## orthorhombic BiIn2LaO6 (space group Pmn21)
PBEsol results
cell length a: 8.164 Å
lattice parameter b: 6.003 Å
lattice parameter c: 5.630 Å
ρ_calc: 8.106 g/cm^3
⟨dNN⟩: 2.187 Å
shortest O–neighbor distance in the first coordination shell: 2.142 Å

## tetragonal Ga2NdSb (space group P4/mmm)
r2SCAN+SOC results
DOS near EF (about ±0.2 eV): 0.825 states/eV per atom
highest spin magnetic moment among all atomic sites: 2.790 μ_B
maximum absolute local orbital moment: 0.693 μ_B

## orthorhombic tantalum pentoxide (space group Pbam), uniaxially strained by +2% along [100], zero transverse strain
mBJ results
remark: doubtful
hole conductivity effective mass (directional harmonic mean): 5.334 m_0

## trigonal Fe2Pt7 (space group P-31m)
PBEsol results
DOS near EF (about ±0.2 eV): 0.935 states/eV per atom
spin polarisation in the vicinity of the Fermi level: -23.42 %
highest spin magnetic moment among all atomic sites: 3.089 μ_B
atomic orbital magnetic moment (most magnetic element): 0.079 μ_B

## orthorhombic Co10FeNi (space group Pmm2), under 5 GPa
HSEsol results
DOS near EF (about ±0.4 eV): 0.318 states/eV per atom
spin polarisation in the vicinity of the Fermi level: -37.53 %
highest spin magnetic moment among all atomic sites: 3.091 μ_B

## tetragonal Ru2TaTi2V2Zr (space group P-4m2)
HSEsol results
DOS near EF (about ±0.4 eV): 0.463 states/eV per atom
highest spin magnetic moment among all atomic sites: 2.315 μ_B

## orthorhombic PbPd (space group Cmcm)
PBEsol results
B0: 99 GPa

## trigonal bismuth telluride (space group P-3m1), -1% equibiaxial strain in (0001)
mBEEF results
CBM effective mass: 0.13 m_0
measured: unstrained Bi2Te3 (tetradymite, R-3m): electron mass = 0.58 m_e (density-of-states)

## trigonal BaNbO8P2 (space group P-3m1)
rSCAN results
remark: doubtful: a missing or small moment may come from starting with too little spin, or none
DOS near EF (about ±0.4 eV): 0.383 states/eV per atom

## triclinic Ag3BrCl2Te6 (space group P1), under 3 GPa
SG4 results
remark: doubtful: the average over energy may be far from the value at the Fermi level itself, and can even change the other way
DOS near EF (about ±0.4 eV): 0.242 states/eV per atom

## CdHgZn4Te6 (space group P3m1)
Stillinger-Weber (force field) results
B0: 49 GPa

## trigonal CrN6Nb3Ti2 (space group P3m1)
MACE-MPA-0 (machine-learned potential) results
GH: 111.3 GPa
E_VRH: 295.0 GPa
elastic stiffness constant C11: 433.8 GPa
elastic stiffness constant C12: 191.4 GPa
elastic stiffness constant C13: 233.4 GPa
elastic stiffness constant C33: 347.8 GPa

## trigonal CdPb5SeTe5 (space group P3m1), under biaxial strain of -2.4% in the (0001) plane, other dimensions fixed
r2SCAN results
CBM effective mass: 0.20 m_0

## orthorhombic N3OTaY2 (space group Immm), under 5 GPa
N12-SX results
calculated band gap: 1.29 eV

## trigonal Pt5SSe4Te5 (space group P3m1), -0.5% equibiaxial strain in (0001)
TM results
DOS near EF (about ±0.4 eV): 0.374 states/eV per atom

## LiMoPO (space group Pmma)
PBEsol results
volume per atom: 14.1 Å³/atom

## rhombohedral Ag2AlInSc4 (space group R-3m)
BEEF-vdW results
calculated band gap: 0.00 eV

## orthorhombic BiS3Sc2Y2 (space group Cmmm)
HSE06 results
formation energy: -1.76 eV atom⁻¹

## monoclinic LaO9ScY4 (space group Cm)
r2SCAN results
ρ_calc: 5.487 g/cm^3
⟨dNN⟩: 2.220 Å
cell length a: 13.89 Å
lattice parameter b: 3.495 Å
lattice parameter c: 8.614 Å
β (conventional cell): 98.44 °

## trigonal AsBrTe (space group P3m1), using the TeAsI cell parameters
evGW0@r2SCAN results
calculated band gap: 1.83 eV

## K5CoSeO2 (space group P4/mmm)
MS-PBEl results
highest spin magnetic moment among all atomic sites: 1.785 μ_B

## trigonal CrI6MgRb (space group P312)
PET-OMat-S (machine-learned potential) results
remark: without LO-TO splitting
highest optical phonon frequency at Γ: 232 1/cm

## trigonal Ge2LaPt2Zr (space group P-3m1)
MACE-MPA-0 (machine-learned potential) results
B0: 105 GPa

## hexagonal B4NbTa (space group P6/mmm)
PBEsol results
remark: doubtful
DOS near EF (about ±0.4 eV): 0.312 states/eV per atom

## orthorhombic Mg3PbSe2Te2 (space group Fmm2)
PET-OMat-S (machine-learned potential) results
remark: without LO-TO splitting
highest optical phonon frequency at Γ: 266 1/cm

## monoclinic HfPoSe4 (space group P2/m)
r2SCAN+rVV10 results
formation energy: -0.81 eV atom⁻¹

## orthorhombic MoO8Ta2 (space group Cmm2), +6.75% [010]/[001] shear strain
r2SCAN results
remark: doubtful: the cells may differ in a second way, such as a distortion that only some of them made, so their differences needn't come from the stated change
CBM effective mass: 2.22 m_0

## trigonal AlCuO5Sc2 (space group P3m1)
evGW0@r2SCAN results
calculated direct band gap: 1.454 eV

## triclinic K2MgSSe3Zr (space group P1)
PET-OMat-S (machine-learned potential) results
B0: 39 GPa

## tetragonal Co2HfSn (space group P42/mmc)
PET-OMat-S (machine-learned potential) results
volume per atom: 15.6 Å³/atom
measured: Co2HfSn (Fm-3m): volume = 15.03 Å³/atom (diffraction)

## orthorhombic Co3Fe4Mn (space group Pmmm)
PBEsol results
remark: doubtful
volume per atom: 10.3 Å³/atom

## wolframite-type MnMoO4 (space group P2/c)
r2SCAN results
remark: not the ground state
strong-absorption onset (α = 10 μm⁻¹): 1.343 eV
reflectivity R(λ = 589 nm): 28.90 %
refractive index at 589 nm: 2.709
imaginary part of the refractive index at 589 nm: 1.218
refractive index at 193 nm: 1.843
imaginary part of the refractive index at 193 nm: 1.336
measured: MnMoO4 (C2/m): refractive index = 2.11 (mean index, strongly birefringent)